compound	symmetry	case	theory	remark	result	observed
NiMnTe2	P-3m1, trigonal	-	MS2	doubtful	average DOS within approximately ±0.2 eV of the Fermi level 0.436 states/eV per atom; Fermi-surface average of v_F 3.944 10⁵ m/s; degree of spin polarisation around E_F 44.62 %; largest atomic spin magnetic moment 3.636 μB	-
VGaC2	R3m, rhombohedral	neutral vacant C site (Va(C)) (next to 1 Ga and 3 V), relative to the pure elements, supercell of 28 atoms	DFT (r2SCAN)	doubtful: it includes the strain energy of another functional's geometry	E_form 1.89 eV	-
CaCsBrCl2	P4/mmm, tetragonal	-	hybrid DFT (HSE06)	doubtful: it includes the strain energy of another functional's geometry	mixing enthalpy with respect to Pm-3m CsCaBr3 and Pm-3m CsCaCl3 2.499 meV/atom	-
CaAl2Si2-type Cd2BaAs2	-	(10-11) facet, thickness t = 3.5 Å	hybrid DFT (HSE06)	-	ionisation energy 4.25 eV	-
ordered CdSe0.5Te0.5	P3m1, trigonal	(11-20) facet, thickness t = 6.8 Å	optB88-vdW	-	CBM depth below vacuum 4.13 eV	-
CdCo2O4	Fd-3m	-	PET-OMat-S (machine-learned potential)	-	average volume per atom 10.7 A^3/atom	-
2H-Si0.5Ge0.5	-	(10-10) facet, 13.6 Å layer with hydrogen surface passivation	SCAN	doubtful: it includes the strain energy of another functional's geometry	excess energy per unit surface area vs. the bulk and free H2 molecules 0.252 J/m²	-
2-manganese tetraphosphide	-	Fe at the Mn position (Fe(Mn)), 25% Fe-doped	SCAN	doubtful	net spin magnetisation per cell 1 μB; largest atomic spin magnetic moment 0.912 μB	-
zinc-blende cadmium telluride	-	(110) facet, thickness t = 9.4 Å	PET-OMat-S (machine-learned potential)	-	surface energy γ 0.19 J/m²	-
BiSbS3	Cm, monoclinic	-	PBE+D3(BJ)	-	lattice constant a 14.26 angstrom; lattice parameter b 3.851 angstrom; unit-cell edge length c 8.864 angstrom; ρ_calc 5.843 g/cm3; avg. NN distance r_NN 2.570 angstrom; lattice angle β of the conventional cell 94.14 deg	-
PdNb2S6	C2/m	sheet, 2 layers	revPBE	-	E_vac − E_F 5.58 eV	-
ZrC (zirconium carbide)	R3m, rhombohedral	(11-20) facet, thickness t = 8.2 Å	DFT-PBE	-	E_vac − E_F 3.27 eV	ZrC (phase not stated): work function = 3.8 eV (apparent (Richardson) work function, fused sample, thermionic emission)
ordered Zr0.5Ti0.5N	R-3m, rhombohedral	(11-20) facet, thickness t = 7.7 Å	DFT (LDA)	-	avg. NN distance r_NN 2.045 angstrom; distance between the top and bottom atomic planes of the slab 6.066 angstrom; shortest nearest-neighbor distance 1.946 angstrom	-
ordered Sc0.5In0.5N	R-3m, rhombohedral	(11-20) facet, thickness t = 11.5 Å	DFT (LDA)	doubtful: it includes the strain energy of another functional's geometry	surface energy γ 2.44 J/m²	-
MoTiNb2S8	Pm, monoclinic	-	DFT (r2SCAN)	doubtful: the cell and its end members may not have kept one structure	mixing enthalpy with respect to Pmn21 NbTiS4 and Pmn21 NbMoS4 12.31 meV/atom	-
HgTe	F-43m	-	PET-MAD-S 1.6 (machine-learned potential)	-	average volume per atom 35.6 A^3/atom	volume = 33.50 Å³/atom (diffraction)